Computed values

- HfTiSi2 in P21/m: GGA-PBEsol density of states within about 0.2 eV of the Fermi level 0.289 states/eV per atom
- MgZnO2 in R3m, #160: HSE03 calculated smallest direct gap 2.936 eV [experimental value: MgZnO2 (alloy, P63mc): band gap 4.5 eV (film)]
- TaWS3Te in P3m1, #156, v_W^{×} center, supercell of 24 atoms: rev-vdW-DF2 (remark: doubtful) density of states within about 0.4 eV of the Fermi level 0.558 states/eV per atom
- TaAs2 in C2/m, #12, (110) facet, 9.5-Å-thick slab: GGA-PBE mean distance to the nearest neighbour 2.619 Å, distance between the film's outermost nuclei 8.657 Å, shortest distance between two atoms 2.452 Å
- NbWSi4 in C2/m: optB88-vdW density of states within about 0.4 eV of the Fermi level 0.266 states/eV per atom
- Cd5STe4 in R3m: LDA energy of formation -0.38 eV per atom
- IrSbS in Pmn21, (100) surface, 11.5 Å film: LDA work function 5.26 eV
- HfPtSSe3 in Pm, #6, 2D sheet, 2L: PBE+D3(BJ) mean distance to the nearest neighbour 2.497 Å, height between the outermost atoms 9.095 Å, mean spacing of the layers 5.806 Å
- SnSiO4 in Cmmm, #65: HSE06@PBE calculated band gap 3.68 eV
- YNbO4 in P2/c, #13, (001) facet, 7.9-Å-thick slab: MACE-MPA-0+D3(BJ) (machine-learned potential) surface energy 1.12 J/m²
- HfSiC2, (11-20)-cut slab, slab thickness of about 10 Å, surface indexed in the ordered cell: HSE electron affinity 2.54 eV
- Al6N5P in P3m1, #156, v_N^{×} center (site 5 of 5), vs. pure elements, 36 atoms/cell: GGA-PBEsol defect formation energy 5.78 eV